First-principles data

According to PET-OMAD-S (machine-learned potential), Mg2SeTe (P3m1, No. 156) (under 3 GPa) (remark: without LO-TO splitting) has a maximum zone-center phonon frequency (no LO-TO splitting) of 314 cm^-1. According to r2SCAN meta-GGA, Ag2GeLaSi (I4mm, No. 107) (remark: without LO-TO splitting) has a maximum zone-center phonon frequency (no LO-TO splitting) of 348 cm^-1. At the DFT (PBEsol) level, CuRbSeTe2 (C2/c, No. 15) (remark: without LO-TO splitting) shows a maximum zone-center phonon frequency (no LO-TO splitting) of 191 cm^-1. According to EAM (force field), Au3Cu (I4/mmm, No. 139) ((100) plane strained biaxially by +2.4%) (remark: without LO-TO splitting) has a maximum zone-center phonon frequency (no LO-TO splitting) of 170 cm^-1. According to DFT (PBEsol), Pt2CuZn (Cmmm) (remark: without LO-TO splitting) has a maximum zone-center phonon frequency (no LO-TO splitting) of 238 cm^-1. At the r2SCAN meta-GGA level, rhenium diboride (ReB2) (R-3m, No. 166) ((10-10) plane strained biaxially by +0.8%) (remark: without LO-TO splitting) shows a maximum zone-center phonon frequency (no LO-TO splitting) of 872 cm^-1. According to PET-OMAD-S (machine-learned potential), AlGeRe (P4/nmm, No. 129) (remark: without LO-TO splitting) has a maximum zone-center phonon frequency (no LO-TO splitting) of 403 cm^-1. According to HSE06 hybrid DFT, AlYZr2 (P4/mmm, No. 123) (constrained to the ScZr2Al lattice) (remark: without LO-TO splitting) has a maximum zone-center phonon frequency (no LO-TO splitting) of 259 cm^-1. At the r2SCAN meta-GGA level, AlIn2Sb3 (C2221, No. 20) (remark: without LO-TO splitting) shows a maximum zone-center phonon frequency (no LO-TO splitting) of 306 cm^-1. At the PET-OMAD-S (machine-learned potential) level, STe4Zn5 (Imm2, No. 44) (remark: without LO-TO splitting) shows a maximum zone-center phonon frequency (no LO-TO splitting) of 294 cm^-1. According to rVV10, S2Se4Zr3 (P-3m1, No. 164) ((0001) plane strained biaxially by -2%) (remark: without LO-TO splitting) has a maximum zone-center phonon frequency (no LO-TO splitting) of 321 cm^-1. At the DFT-LDA level, NiCuTe (F-43m) (-3% biaxial strain in the (001) plane) (remark: without LO-TO splitting) shows a maximum zone-center phonon frequency (no LO-TO splitting) of 240 cm^-1. According to SevenNet-l3i5 (machine-learned potential), Al4Nb7Mo (I4/mmm) (remark: doubtful: it relaxed to a cell whose proportions differ from the given one's by over 8%; without LO-TO splitting) has a maximum zone-center phonon frequency (no LO-TO splitting) of 320 cm^-1. According to HSE06 hybrid DFT, AgGa2NaS2Te2 (C2, No. 5) (remark: without LO-TO splitting) has a maximum zone-center phonon frequency (no LO-TO splitting) of 339 cm^-1. According to r2SCAN meta-GGA, Mg3Hg2ZnSe6 (P3m1) (remark: without LO-TO splitting) has a maximum zone-center phonon frequency (no LO-TO splitting) of 323 cm^-1. At the BEEF-vdW level, W2N (P63/mmc) (+4.5% biaxial strain in the (10-10) plane) (remark: without LO-TO splitting) shows a maximum zone-center phonon frequency (no LO-TO splitting) of 463 cm^-1. At the PET-MAD-S 1.6 (machine-learned potential) level, Al2AsGa3Sb4 (R3m, No. 160) (uniaxial ε_[0001] = -2.4%, ε_⊥ = 0) (remark: without LO-TO splitting) shows a maximum zone-center phonon frequency (no LO-TO splitting) of 339 cm^-1. According to r2SCAN meta-GGA, NdRuSi3 (I4mm, No. 107) (remark: without LO-TO splitting) has a maximum zone-center phonon frequency (no LO-TO splitting) of 396 cm^-1. At the r2SCAN meta-GGA level, Al2Ca3Te6 (R3, No. 146) (remark: without LO-TO splitting) shows a maximum zone-center phonon frequency (no LO-TO splitting) of 332 cm^-1. According to DFT (PBEsol), FeHf3Ru2 (P4/mmm, No. 123) (remark: without LO-TO splitting) has a maximum zone-center phonon frequency (no LO-TO splitting) of 239 cm^-1. At the r2SCAN+rVV10 level, boron nitride (BN) (P-6m2, No. 187) (uniaxial ε_[0001] = +1.5%, ε_⊥ = 0) (remark: without LO-TO splitting) shows a maximum zone-center phonon frequency (no LO-TO splitting) of 1375 cm^-1. In the lab, unstrained BN (hexagonal, AA' stacking, P63/mmc) shows a highest zone-centre phonon of 1366 cm⁻¹ (Raman spectroscopy). At the DFT-LDA level, BaHLiO (P4/nmm, No. 129) (remark: without LO-TO splitting) shows a maximum zone-center phonon frequency (no LO-TO splitting) of 914 cm^-1. According to HSE06 hybrid DFT, Pb4GeSn3 (P-43m) (remark: without LO-TO splitting) has a maximum zone-center phonon frequency (no LO-TO splitting) of 174 cm^-1. According to SevenNet-0 (machine-learned potential), CN5Ta5W (P3m1, No. 156) (remark: without LO-TO splitting) has a maximum zone-center phonon frequency (no LO-TO splitting) of 678 cm^-1. At the r2SCAN+D3(BJ) level, hafnium trisulfide (HfS3) (P21/m, No. 11) (+3% axial strain in the [010] direction) (remark: without LO-TO splitting) shows a maximum zone-center phonon frequency (no LO-TO splitting) of 535 cm^-1. Experimentally, unstrained HfS3 (ZrSe3 type, P21/m) has a highest zone-centre phonon of 525 cm⁻¹ (Bu mode, S-S pair stretch, infrared transmission). At the r2SCAN meta-GGA level, double perovskite Ba2O6SbSc (remark: without LO-TO splitting) shows a maximum zone-center phonon frequency (no LO-TO splitting) of 756 cm^-1. According to HSE06 hybrid DFT, kotulskite (palladium monotelluride) (remark: without LO-TO splitting) has a maximum zone-center phonon frequency (no LO-TO splitting) of 180 cm^-1. At the PET-OMAD-S (machine-learned potential) level, AlAs4Sb3 (P3m1, No. 156) (remark: without LO-TO splitting) shows a maximum zone-center phonon frequency (no LO-TO splitting) of 385 cm^-1. According to HSE06 hybrid DFT, CuNb2Pt (I4/mmm, No. 139) (remark: without LO-TO splitting) has a maximum zone-center phonon frequency (no LO-TO splitting) of 250 cm^-1. According to PET-OMAD-S+D3(BJ) (machine-learned potential), LiBa4CuC2O10 (I-42m) (+1.5% uniaxial strain along [100], other dimensions held) (remark: without LO-TO splitting) has a maximum zone-center phonon frequency (no LO-TO splitting) of 1427 cm^-1. At the MACE-MPA-0 (machine-learned potential) level, CdLa2Si (Fm-3m, No. 225) (remark: without LO-TO splitting) shows a maximum zone-center phonon frequency (no LO-TO splitting) of 166 cm^-1. At the HSE06+D3(BJ) level, AsP (P-3m1) (at 2 GPa) (remark: without LO-TO splitting) shows a maximum zone-center phonon frequency (no LO-TO splitting) of 444 cm^-1.